Ca₂ZnSi₂O₇ in P-42₁m, #113
functional: r2SCAN+rVV10
static dielectric constant: 10.3
expt.: static permittivity 11 (polycrystal, microwave measurement)

tetragonal KN₃
functional: r2SCAN+D4
static dielectric constant: 5.1
expt.: static permittivity 6.9

alpha-TeO₂
functional: BLYP
static dielectric constant: 25.2
expt.: static permittivity 23.4 (single crystal, 298 K)

wurtzite GaN in P63mc
functional: r2SCANh
static dielectric constant: 9.6
expt.: static permittivity 8.9 (wurtzite)

BiNbO4 in Pnna
functional: RPBE
static dielectric constant: 42.3
expt.: static permittivity 41 (ceramic, sintered at 920 C with ZnO-B2O3 aid, microwave frequency)

spinel Ag₂MoO₄
functional: r2SCANh
static dielectric constant: 9.8
expt.: static permittivity 8.08 (ceramic, microwave frequency, sintered at 450 °C)

Sr₂Nb₂O₇ in Cmc2₁, #36
functional: GGA-PBE
static dielectric constant: 78.7
expt.: static permittivity 42 (at 100 kHz)

InI in Cmcm
functional: r2SCANh
static dielectric constant: 49.5
expt.: static permittivity 26 (orthorhombic, 298 K)

orthorhombic GeS in Pnma, #62
functional: revPBE
remark: it relaxed far from the starting structure
static dielectric constant: 7.2
expt.: static permittivity 25.1 (along c)

3C-SiC in F-43m, #216
functional: B3LYP
static dielectric constant: 9.4
expt.: static permittivity 10 (3C)

perovskite KZnF₃ in Pm-3m, #221
functional: r2SCAN+D3
static dielectric constant: 8.1
expt.: static permittivity 8.6 (single crystal, infrared reflectivity at room temperature)

LiNb3O8 in P21/c
functional: r2SCAN0
static dielectric constant: 32.8
expt.: static permittivity 34 (ceramic, at microwave frequency)

brown phase BaNd₂CuO₅
functional: B3LYP
static dielectric constant: 25.0
expt.: static permittivity 17.6 (ceramic, microwave frequency (GHz))

herzenbergite (SnS)
functional: r2SCAN+D3
static dielectric constant: 27.0
expt.: static permittivity 32 (orthorhombic, distorted NaCl)

BeAlSiO₄(OH) in P2₁/c, #14
functional: r2SCAN+rVV10
static dielectric constant: 6.5
expt.: static permittivity 6.64 (a mean over directions, by parallel-plate capacitance, on a single crystal)

BaTi4O9 in Pmmn
functional: HSEsol
static dielectric constant: 42.3
expt.: static permittivity 38 (ceramic, at 4 GHz)